Computed values

FrGeCl$_3$ (space group R3m, no. 160) was studied in r2SCAN+rVV10, where its average volume per atom equals 31.5 Å3/atom. TiCrRh2 (space group Fm-3m) was studied in r2SCAN, where its average volume per atom equals 14.4 Å3/atom. Na$_2$ReP$_2$ (space group Ibam, no. 72) was studied in r2SCAN+rVV10, where its average volume per atom equals 21.6 Å3/atom. Within r2SCAN, CaLaB$_2$N$_2$ (space group Amm2, no. 38) is found to have an average volume per atom of 13.6 Å3/atom. Cr$_2$TcAlSi$_5$ (space group I4mm, no. 107) was studied in r2SCAN, where its average volume per atom equals 12.2 Å3/atom. Ba$_2$Ca$_2$TlAs (space group P4mm, no. 99) was studied in r2SCAN, where its average volume per atom equals 36.2 Å3/atom. MnWN$_2$ (space group R3m, no. 160) was studied in r2SCAN, where its average volume per atom equals 10.1 Å3/atom. Within PBE0, calcium hexafluorozirconate (space group P4$_2$/mcm, no. 132) is found to have an average volume per atom of 13.0 Å3/atom. Within r2SCAN, PbTaBrF$_6$ (space group Cm, no. 8) is found to have an average volume per atom of 18.9 Å3/atom. Within r2SCAN+rVV10, NaCu4As (space group Cmcm) is found to have an average volume per atom of 15.0 Å3/atom. Within PBE, CoAlSi (space group F$\bar{4}$3m, no. 216) is found to have an average volume per atom of 13.8 Å3/atom. Within r2SCAN+D4, AsTeCl (space group P2$_1$/c, no. 14) is found to have an average volume per atom of 27.5 Å3/atom. Within r2SCAN, BaCu2GeS4 (space group I-42m) is found to have an average volume per atom of 21.4 Å3/atom. Experiment gives BaCu2GeS4 (P31) a volume of 21.65 Å³/atom (diffraction). HfIrSi (space group P$\bar{6}$2m, no. 189) was studied in PBEsol, where its average volume per atom equals 15.4 Å3/atom. SrCaN (space group R3m, no. 160) was studied in optB86b-vdW, where its average volume per atom equals 25.9 Å3/atom. Li$_2$Pd (space group P6/mmm, no. 191) was studied in r2SCAN, where its average volume per atom equals 13.9 Å3/atom. When it is measured, the volume is 14.09 Å³/atom (diffraction). Within r2SCAN+rVV10, Rb3TaO4 (space group Pmn21) is found to have an average volume per atom of 23.8 Å3/atom. KCu$_2$Ge (space group R$\bar{3}$m, no. 166) was studied in r2SCAN, where its average volume per atom equals 22.5 Å3/atom. NaAgO (space group I4/mmm, no. 139) was studied in r2SCAN+rVV10, where its average volume per atom equals 16.7 Å3/atom. Experimentally, it has a volume of 17.43 Å³/atom (diffraction). Hg$_6$(B$_3$O$_6$)(AsO$_4$) (space group R3, no. 146) was studied in PBEsol, where its average volume per atom equals 17.1 Å3/atom. Within rev-vdW-DF2, BiHgO$_2$I (space group P4mm, no. 99) is found to have an average volume per atom of 23.7 Å3/atom. Within r2SCAN+rVV10, AlSbSe3 (space group Cmc21) is found to have an average volume per atom of 27.6 Å3/atom. rock-salt lead selenide was studied in optB88-vdW, where its average volume per atom equals 29.8 Å3/atom. Experiment gives it a volume of 28.67 Å³/atom (298 K, diffraction). Cs$_2$MnTe$_2$ (space group Ibam, no. 72) was studied in r2SCAN+rVV10, where its average volume per atom equals 42.8 Å3/atom. Measurements on it find a volume of 43.20 Å³/atom (diffraction). Within r2SCAN+rVV10, CoSc7Cl12 (space group R-3) is found to have an average volume per atom of 22.7 Å3/atom. Mg$_2$Zn$_3$Al (space group P6$_3$/mmc, no. 194) was studied in r2SCAN, where its average volume per atom equals 16.6 Å3/atom. Ac$_4$PbBi$_3$ (space group R$\bar{3}$m, no. 166) was studied in r2SCAN+rVV10, where its average volume per atom equals 40.4 Å3/atom. CaAuSb (space group P6$_3$/mmc, no. 194) was studied in r2SCAN, where its average volume per atom equals 25.6 Å3/atom. In the lab, CaAuSb (P63/mmc) shows a volume of 23.85 Å³/atom (diffraction). Li$_5$Pb (space group P$\bar{3}$m1, no. 164) was studied in r2SCAN, where its average volume per atom equals 18.8 Å3/atom. orthorhombic YPdAl was studied in r2SCAN, where its average volume per atom equals 19.8 Å3/atom. Within r2SCAN+rVV10, zinc hydroxide (space group P2$_1$2$_1$2$_1$, no. 19) is found to have an average volume per atom of 10.3 Å3/atom. As measured, Zn(OH)2 (P212121) has a volume of 10.72 Å³/atom (298 K, diffraction). Ca$_2$TlPb (space group Fm$\bar{3}$m, no. 225) was studied in PBE, where its average volume per atom equals 30.4 Å3/atom.